First-principles data

With r2SCAN, we obtain for RbKWO4 (Cm) a formation energy of -2.37 eV atom⁻¹.
With r2SCAN, we obtain for Ce5Ru3Al2 (I213) a formation energy of -0.49 eV atom⁻¹.
Calculations on ordered Zn2NBr0.5Cl0.5 (P21) with r2SCAN yield a formation energy of -0.58 eV atom⁻¹.
With r²SCAN+rVV10, we obtain for NaBiMo2O8 (I-4) a formation energy of -2.08 eV atom⁻¹.
Calculations on SrMg4Sn3 (P4/mmm) with r2SCAN yield a formation energy of -0.41 eV atom⁻¹.
With r²SCAN+rVV10, we obtain for CaGa2P2 (P63/mmc) a formation energy of -0.81 eV atom⁻¹.
With r²SCAN+rVV10, we obtain for CrTh2N3 (Immm) a formation energy of -1.68 eV atom⁻¹.
Calculations on PdTeSe (P213) with r2SCAN yield a formation energy of -0.29 eV atom⁻¹.
Calculations on CdIn4Sb4S (R3m) with r²SCAN+rVV10 yield a formation energy of -0.28 eV atom⁻¹.
Calculations on Th2AsS (P4/mmm) with r2SCAN yield a formation energy of -1.80 eV atom⁻¹.
Calculations on Zr5Pb3Po (P63/mcm) with PBEsol yield a formation energy of -0.34 eV atom⁻¹.
With r²SCAN+rVV10, we obtain for Rb6O2Te (P-31m) a formation energy of -1.12 eV atom⁻¹.
In the lab, BiTeCl (P63mc) shows a formation enthalpy of -0.571 eV per atom (give or take 0.023, at 298 K, from vapour pressures). Calculations on BiTeCl (bismuth tellurochloride) (P63mc) with vdW-DF3-opt2 yield a formation energy of -0.66 eV atom⁻¹.
Calculations on Fe3Ge (Fm-3m) with PBE yield a formation energy of -0.10 eV atom⁻¹.
Calculations on CuAlBr4 (copper(I) tetrabromoaluminate) (P-42c) with r²SCAN+D4 yield a formation energy of -0.97 eV atom⁻¹.
With PBE, we obtain for LiBeGe (F-43m) a formation energy of -0.03 eV atom⁻¹.